Computed values

PBE predicts that TiNbC2 (No. 187) has a formation enthalpy of -0.20 eV atom⁻¹. PBEsol gives IrPdNi2Si4 (No. 6) a formation enthalpy of -0.63 eV atom⁻¹. PET-OMat-S (machine-learned potential) gives GeY2Te4 (No. 119) a formation enthalpy of -0.97 eV atom⁻¹. PET-OMat-S+D3(BJ) (machine-learned potential) predicts that Cs2PbSnBr6 (No. 83) has a formation enthalpy of -1.53 eV atom⁻¹. PBEsol predicts that Pb2ZrTiO6 (No. 99) (remark: doubtful: it includes the strain energy of another functional's geometry) has a formation enthalpy of -2.45 eV atom⁻¹. PET-OMat-S (machine-learned potential) predicts that ZrPtSi (No. 62) has a formation enthalpy of -1.17 eV atom⁻¹. r²SCAN predicts that Cs2SnCl6 (No. 225) (remark: doubtful: it includes the strain energy of another functional's geometry) has a formation enthalpy of -1.76 eV atom⁻¹. PBE gives AuBe (P213) a formation enthalpy of -0.12 eV atom⁻¹. PET-OMAD-S (machine-learned potential) predicts that ZrNbN2 (No. 141) has a formation enthalpy of -1.57 eV atom⁻¹. SevenNet-l3i5 (machine-learned potential) predicts that TiSi2O6 (No. 5) has a formation enthalpy of -2.86 eV atom⁻¹. PBEsol gives LaScAl2O6 (No. 225) a formation enthalpy of -3.20 eV atom⁻¹. PBEsol predicts that Cs2S3 (Cmc21) has a formation enthalpy of -0.88 eV atom⁻¹. vdW-DF-C09 gives Ga3SbB2N6 (No. 156) (remark: doubtful: it includes the strain energy of another functional's geometry) a formation enthalpy of -0.04 eV atom⁻¹. PET-MAD-S 1.6 (machine-learned potential) predicts that K2ClBr (No. 99) has a formation enthalpy of -2.12 eV atom⁻¹. r2SCAN+rVV10 gives rhombohedral BiI3 (No. 148) (remark: doubtful: it includes the strain energy of another functional's geometry) a formation enthalpy of -0.80 eV atom⁻¹. As measured, BiI3 (R-3) has a formation enthalpy of -151 kJ/mol (298 K). PBE predicts that B2 RuTi has a formation enthalpy of -0.75 eV atom⁻¹. In experiments on it, the formation enthalpy is -154 kJ/mol (calorimetry). r2SCAN+rVV10 gives AlBNAs (No. 156) (remark: doubtful: it includes the strain energy of another functional's geometry) a formation enthalpy of -0.35 eV atom⁻¹. r²SCAN predicts that H2TiTeO6 (No. 148) has a formation enthalpy of -1.51 eV atom⁻¹. AM05 gives ZrTiSiGe (Pm) (remark: doubtful: it includes the strain energy of another functional's geometry) a formation enthalpy of -0.84 eV atom⁻¹. optB88-vdW gives HfZr4CN4 (No. 44) (remark: doubtful: it includes the strain energy of another functional's geometry) a formation enthalpy of -1.83 eV atom⁻¹. r²SCAN gives HfTiV2O8 (No. 6) (remark: doubtful: it includes the strain energy of another functional's geometry) a formation enthalpy of -2.99 eV atom⁻¹. PBEsol predicts that Au3Sb2Sn (No. 65) has a formation enthalpy of 0.00 eV atom⁻¹. PET-OMat-S (machine-learned potential) predicts that HfAu2 (I4/mmm) has a formation enthalpy of -0.61 eV atom⁻¹. MACE-MPA-0 (machine-learned potential) predicts that TaNbCo4 (No. 187) has a formation enthalpy of -0.19 eV atom⁻¹. MS2 gives Cd6S4SeTe (No. 156) (remark: doubtful: it includes the strain energy of another functional's geometry) a formation enthalpy of -0.55 eV atom⁻¹. MACE-MPA-0 (machine-learned potential) predicts that Sn3CdO4 (No. 8) (remark: doubtful: it includes the strain energy of another functional's geometry) has a formation enthalpy of -1.23 eV atom⁻¹. PBE gives rock-salt AlSb (No. 225) a formation enthalpy of 0.04 eV atom⁻¹. In experiments on AlSb (cubic, F-43m), the formation enthalpy is -50.2 kJ/mol (298 K). r²SCAN gives Cd5HgS3Te3 (No. 156) a formation enthalpy of -0.54 eV atom⁻¹. PBE gives YMnAs (Cmcm) a formation enthalpy of -0.63 eV atom⁻¹. PBE gives Ga2AlBAs4 (No. 6) a formation enthalpy of -0.17 eV atom⁻¹. PBEsol gives SrMgS2 (R-3m) a formation enthalpy of -1.77 eV atom⁻¹. LDA gives ZrTi2Cr2N5 (R3m) (remark: doubtful: it includes the strain energy of another functional's geometry) a formation enthalpy of -1.46 eV atom⁻¹.